Computed values

Q: What does GGA-PBEsol give for NbTi3C2Si2 (Pmm2) (+1% biaxial strain in the (010) plane)?
A: The cell volume per atom is 13.7 Å³ per atom.

Task: estimate the EAM (force field) result for PtAu (P-6m2, no. 187) (+2.25% biaxial strain in the (0001) plane, other dimensions held) (remark: without LO-TO splitting).
Answer: highest Γ-point phonon frequency 119 cm-1

Q: What does GGA-PBE give for ordered Hf0.5Zr0.5N (P-6m2, no. 187) (-3% biaxial strain in the (0001) plane, other dimensions held)?
A: The average DOS within approximately ±0.2 eV of the Fermi level is 0.265 states/eV per atom.

Q: What does GGA-PBEsol give for InAlO3 (R32, no. 155) (+0.5% biaxial strain in the (0001) plane)?
A: The cell volume per atom is 10.6 Å³ per atom.

Q: What does PET-OMat-S (machine-learned potential) give for In2Al2GaN5 (C2, no. 5)?
A: The softest optical mode frequency at q = 0 (negative if unstable) is 143.0 cm-1.

Task: estimate the GGA-PBEsol result for a freestanding sheet of GeSb2SeTe3.
Answer: theoretical Eg 0.66 eV

Q: What does r2SCAN+rVV10 give for Mg2InVO6 (Cc)?
A: The theoretical Eg is 2.41 eV.

Task: estimate the GGA-PBEsol result for TaGe (P63/mmc, no. 194).
Answer: cell volume per atom 21.5 Å³ per atom

Q: What does GGA-PBE give for Sc5Ga2N7 (C2/m, no. 12)?
A: The crystallographic density Dx is 4.947 g/cm³, the average nearest-neighbor distance ⟨dNN⟩ is 2.193 Å, the lattice parameter along the a axis is 10.47 Å, the length of lattice vector b is 3.160 Å, the lattice parameter c is 9.437 Å and the ∠(a, c) of the conventional cell is 96.16 deg.

Task: estimate the vdW-DF-C09 result for Ba2PbTi3O9 (P-3m1, no. 164).
Answer: theoretical lowest direct bandgap 2.049 eV

Task: estimate the WC result for Ti4CrN5 (R-3m, no. 166) (at 6 GPa).
Answer: average DOS within approximately ±0.2 eV of the Fermi level 0.428 states/eV per atom, near-EF spin polarization -2.05 % and maximum local spin moment 2.035 μB

Task: estimate the GGA-PBEsol result for FePd2Pt (Pmmm, no. 47) (+1.6% uniaxial strain along [010]).
Answer: cell volume per atom 14.1 Å³ per atom

Q: What does HSE give for a freestanding sheet of MgBr2?
A: The electron affinity χ is 2.07 eV.

Task: estimate the GGA-PBE result for GaTaO4 (I41/amd).
Answer: me* 1.58 m0

Task: estimate the PET-OMat-S+D3(BJ) (machine-learned potential) result for Mo4SSe4Te3 (P3m1, no. 156) (+3% biaxial strain in the (0001) plane).
Answer: strain energy per atom 22.03 meV per atom and ⟨σ∥⟩ (tension positive) 5.356 GPa

Q: What does r²SCAN give for Sn3SiO8 (Cmmm) (remark: doubtful: it includes the strain energy of another functional's geometry)?
A: The E_f is -2.12 eV atom⁻¹.

Q: What does GGA-PBE give for MgHf2O5 (Cmcm, no. 63) (+0.75% uniaxial strain along [001])?
A: The me* is 0.48 m0.

Task: estimate the GGA-PBE result for Li2TaNbO6 (R3, no. 146) (+4.5% biaxial strain in the (0001) plane).
Answer: out-of-plane strain ε⊥ for the (0001) orientation -0.642 %

Q: What does PET-OMat-S (machine-learned potential) give for Fe3CoPdNi7 (Pmm2)?
A: The polycrystalline shear modulus in the Voigt-Reuss-Hill approximation is 92.21 GPa and the isotropic Young's modulus in the Voigt–Reuss–Hill (VRH) scheme is 224.0 GPa.

Q: What does GGA-PBE give for In2GaAlO6 (R3, no. 146) (+2.4% biaxial strain in the (0001) plane)?
A: The out-of-plane strain ε⊥ for the (0001) orientation is -1.702 %.

Q: What does rev-vdW-DF2 give for B3N2P (P-6m2) (remark: without LO-TO splitting)?
A: The highest Γ-point phonon frequency is 1530 cm-1.

Q: What does GGA-PBEsol give for Pb6HgZnS8 (P2/m, no. 10) (on the lattice of Pb6HgZnSe8)?
A: The theoretical lowest direct bandgap is 0.891 eV.

Task: estimate the GGA-PBEsol result for Zr (Fm-3m).
Answer: average DOS within approximately ±0.2 eV of the Fermi level 1.429 states/eV per atom, mean Fermi velocity ⟨vF⟩ 5.063 10⁵ m/s, polycrystalline shear modulus in the Voigt-Reuss-Hill approximation 33.51 GPa, isotropic Young's modulus in the Voigt–Reuss–Hill (VRH) scheme 90.05 GPa, total-energy difference E − E_P6/mmm 41.81 meV per atom and Poisson's ratio (Voigt–Reuss–Hill average) 0.344
Measurements on Zr (P63/mmc) find a shear modulus of 36.4 GPa (single crystal, Hill average of measured single-crystal constants) and a Young's modulus of 96.5 GPa (298 K). Measurements on Zr (hcp, P63/mmc) find a Poisson's ratio of 0.33 (polycrystal, 97.6% purity, textured).

Task: estimate the GGA-PBEsol result for PbAl2HfO6 (I-42m, no. 121).
Answer: E_f -2.61 eV atom⁻¹